Simulation summary

crystal	space group	case	method	result	measured
YNaF4	R-3m, No. 166	scandium at the yttrium position, substitution level 1/4	DFT-PBE	cell parameter a 3.907 Å; average distance from the dopant site to its 8 nearest neighbors 2.198 Å	-
Co9S8	I4/mmm, No. 139	oxygen at the sulfur position (5-fold site), substitution level 1/16	DFT-PBEsol	cell parameter a 6.790 Å; c-axis lattice parameter 9.659 Å; average distance from the dopant site to its 5 nearest neighbors 2.104 Å; ΔV_atom/V_atom -0.710 %	-
cubic spinel Ge3N4	-	oxygen at the nitrogen position, substitution level 1/16	DFT-PBEsol	cell parameter a 8.268 Å; average distance from the dopant site to its 4 nearest neighbors 2.066 Å; ΔV_atom/V_atom 1.288 %	-
NbLaBa2O6	C2/m, No. 12	-	DFT-PBE	cell parameter a 10.58 Å; lattice parameter b 6.128 Å; c-axis lattice parameter 6.195 Å; conventional unit cell angle β 125.1 deg	-
Li3As	Fm-3m, No. 225	-	DFT-PBE	cell parameter a 6.154 Å	a = 6.214 Å (powder X-ray diffraction)
Al2InScO6	R3, No. 146	silicon at the aluminum position (site 1 of 2), doped with 25% silicon	DFT-PBEsol	cell parameter a 5.111 Å; c-axis lattice parameter 13.02 Å; average distance from the dopant site to its 6 nearest neighbors 1.817 Å; ΔV_atom/V_atom -1.547 %	-
MgCdZn2O4	Pm	Cu substituting for Cd, 1 in 4	DFT-PBE	cell parameter a 5.392 Å; lattice parameter b 3.327 Å; c-axis lattice parameter 5.846 Å; average distance from the dopant site to its 4 nearest neighbors 2.014 Å; ΔV_atom/V_atom -2.232 %	-
W3NbS8	Pmm2, No. 25	arsenic at the sulfur position (site 3 of 4), substitution level 1/16	PBE+D3(BJ)	cell parameter a 3.183 Å; lattice parameter b 12.11 Å; c-axis lattice parameter 5.525 Å; average distance from the dopant site to its 3 nearest neighbors 2.609 Å; ΔV_atom/V_atom 0.642 %	-
Sn2Ni3Sb2	C2/m, No. 12	-	DFT-PBE	cell parameter a 12.30 Å; lattice parameter b 4.079 Å; c-axis lattice parameter 5.394 Å; ρ_calc 8.362 g/cc; mean nearest-neighbour distance 2.615 Å; conventional unit cell angle β 105.3 deg	-
CsZnBP2O8	P-1	-	DFT (LDA)	cell parameter a 7.434 Å; lattice parameter b 7.670 Å; c-axis lattice parameter 7.869 Å; ρ_calc 3.738 g/cc; mean nearest-neighbour distance 1.638 Å; mean bond length at the P site for 4-fold coordination 1.539 Å	a = 7.506, b = 7.914, c = 8.038 Å (on the paper's own axes), density 3.545 g/cm³ (triclinic, calculated from X-ray cell)
MoTe2	-	2D sheet	DFT-PBEsol	cell parameter a 3.492 Å; thickness excluding van der Waals radii 3.607 Å	-
Co2FeSi	Fm-3m, No. 225	-	DFT-PBEsol	cell parameter a 5.545 Å	a = 5.64 Å (298 K)